DFT results

* zinc-blende CdTe in F-43m, cubic, biaxially strained by +1.5% in the (001) plane: DFT-PBE atomic volume 36.7 Å^3/atom [expt.: unstrained CdTe (F-43m): volume = 34.01 Å³/atom (diffraction)]